{"formula": "LiPbTiH6", "sg": "P42/mmc", "xc": "PBE", "formation energy [eV per atom]": 0.15}
{"formula": "magnesium niobate", "sg": "P21/c", "xc": "PBEsol", "formation energy [eV per atom]": -2.82, "experimental value": "MgNb2O6 (Pbcn): formation enthalpy -2576 kJ/mol, or -2.966 eV/atom (powder, DSC heat of reaction of MgO with Nb2O5)"}
{"formula": "MnNiAs", "sg": "Pnma", "xc": "PBE", "formation energy [eV per atom]": -0.24}
{"formula": "CuSiSb2", "sg": "P4/mmm", "xc": "PBEsol", "formation energy [eV per atom]": 0.38}